Simulation summary

crystal; space group; case; measured; functional; remark; result
Ag5Al; P-62m; -; -; r²SCAN+SOC; -; average volume per atom 17 Å³/atom
rhombohedral As4Te3; R-3m; at a pressure of 1.5 GPa; -; DFT (LDA); -; min. optical phonon freq. at Γ (imag. as negative) 57.64 cm⁻¹
tetragonal InCuMg2S4; I-42m; -; -; DFT-PBEsol; -; E_form -1.0 eV per atom
PbSn2ZnTe4; C2/m; -; -; DFT-PBEsol; without LO-TO splitting; maximum zone-center phonon frequency (no LO-TO splitting) 124 cm⁻¹
tetragonal Au2CaSi2; I4/mmm; fixed CaAu2Ge2 cell; -; DFT-PBEsol; -; min. optical phonon freq. at Γ (imag. as negative) 36.48 cm⁻¹
trigonal TlSiS3; P-31m; +1.5% biaxial strain parallel to (0001); -; DFT (LDA); without LO-TO splitting; maximum zone-center phonon frequency (no LO-TO splitting) 524 cm⁻¹
tetragonal PtScLaSi2; I-4m2; -; -; DFT-PBEsol; -; "single-crystal elastic constant C33 188.4 GPa; single-crystal elastic constant C44 65.97 GPa; orientationally averaged unscreened plasma frequency 2.192 eV; Drude ħω_p (ab-plane component) 2.231 eV; Drude plasma frequency for light polarized along c 2.111 eV; product of resistivity and electron mean free path, averaged over directions 39.87 10⁻¹⁶ Ω m²"
rhombohedral Hg3MgSeTe3; R3m; +1.6% biaxial strain parallel to (0001); -; SOGGA; without LO-TO splitting; maximum zone-center phonon frequency (no LO-TO splitting) 253 cm⁻¹
trigonal Ga2Hg2S3Te; P3m1; at a pressure of 1 GPa; -; rVV10; -; average volume per atom 27 Å³/atom
rhombohedral Sr4Te3; R-3m; +2% [11-20] uniaxial strain; -; r²SCAN+rVV10+SOC; -; "E_strain 1.850 meV per atom; uniaxial stress (+ tensile, − compressive) 0.737 GPa"
monoclinic MoNbTiSi6; P2; -; -; MACE-MPA-0 (machine-learned potential); without LO-TO splitting; maximum zone-center phonon frequency (no LO-TO splitting) 409 cm⁻¹
hexagonal YN; P63/mmc; +4.5% [1-100]/[11-20] shear strain; unstrained YN (Fm-3m): smallest direct gap = 1.45 eV (powder, optical absorption edge); GW (G0W0@PBEsol); -; theoretical minimum direct energy gap 1.853 eV
trigonal PdNiMnO6; P312; -; -; r²SCAN+rVV10+SOC; -; theoretical energy band gap 0.9 eV
orthorhombic ZrHfCSi; Pmn21; -; -; optB88-vdW; doubtful: it includes the strain energy of another functional's geometry; E_form -0.5 eV per atom
trigonal RhBa2; P-3m1; fixed Ba2Au cell; -; DFT-HSE06; -; "near-Fermi-level density of states (DOS, window half-width ≈ 0.2 eV) 0.672 states/eV per atom; avg. Fermi velocity vF 4.390 10⁵ m/s"
tetragonal MgNaSb; P4/nmm; -; -; DFT-r2SCAN; -; "average κL at 300 K 2.368 W/m-K; lattice thermal conductivity perpendicular to the c axis at 300 K 2.858 W/m-K; c-axis lattice thermal conductivity at 300 K 1.386 W/m-K; directionally averaged lattice thermal conductivity at 300 K without isotope scattering 2.431 W/m-K"
cubic AgAuCaLa; F-43m; fixed SrCaAuAg cell; -; DFT-r2SCAN; -; "total EPC strength λ 0.491; mean free path of electrons at 300 K 5.013 nm"
Hg4Se3Te; R-3m; -; -; DFT-PBEsol; -; average volume per atom 24 Å³/atom
orthorhombic PbV3; Cmcm; fixed Ti3Pb cell; -; DFT-PBEsol; doubtful; mean distance to the closest neighbouring atom 2.510 Å
Nb2Cu; Fmmm; -; -; DFT-r2SCAN; -; "near-Fermi-level density of states (DOS, window half-width ≈ 0.2 eV) 0.721 states/eV per atom; avg. Fermi velocity vF 4.662 10⁵ m/s"
trigonal Ga3N2As; P3m1; +1% biaxial strain parallel to (10-10); -; DFT-r2SCAN; -; average volume per atom 15 Å³/atom
tetragonal Al3Cu2Ta; P4/mmm; fixed TaCu2Zn3 cell; -; M06-SX; -; theoretical energy band gap 0.0 eV
tetragonal Bi2Ca3Sr2O2; P-4m2; -; -; DFT-PBEsol; -; average volume per atom 25 Å³/atom
cubic ZnCuScMg; F-43m; -; -; SCAN; -; average volume per atom 16 Å³/atom
trigonal RhLiRb2Br6; P-3m1; +1% [11-20] uniaxial strain; -; DFT-HSE06; -; theoretical minimum direct energy gap 2.835 eV
tetragonal AgCuHf; I4mm; -; -; BEEF-vdW; -; "in-plane ρ0 × λ (⊥ c) 14.33 10⁻¹⁶ Ω m²; ρλ figure of merit for c-axis transport 37.68 10⁻¹⁶ Ω m²"
hexagonal SnInLi6; P-6m2; -; -; DFT-r2SCAN; -; E_form -0.3 eV per atom
orthorhombic AgNa2Cl3; Immm; biaxially strained by +2% in the (001) plane, cell otherwise fixed; -; PBEsol+D3(BJ); without LO-TO splitting; maximum zone-center phonon frequency (no LO-TO splitting) 206 cm⁻¹
orthorhombic B3N2P; Imm2; +2.4% biaxial strain parallel to (100); -; BLYP; -; "E_strain 18.31 meV per atom; average of the two in-plane principal stresses (tension taken as positive) 14.37 GPa"
rhombohedral NaSr2O2Br; R-3m; -; -; SevenNet-l3i5 (machine-learned potential); -; "Voigt–Reuss–Hill shear modulus 9.76 GPa; aggregate Young's modulus Y (VRH) 27.15 GPa; single-crystal elastic constant C11 73.43 GPa; single-crystal elastic constant C12 30.99 GPa; single-crystal elastic constant C13 19.54 GPa; single-crystal elastic constant C33 87.56 GPa"
tetragonal B2AsN; P-4m2; at a pressure of 8 GPa; -; DFT-HSE06; -; theoretical energy band gap 0.9 eV
BeCu2SnSeS3; P1; -; -; rev-vdW-DF2; -; theoretical energy band gap 0.4 eV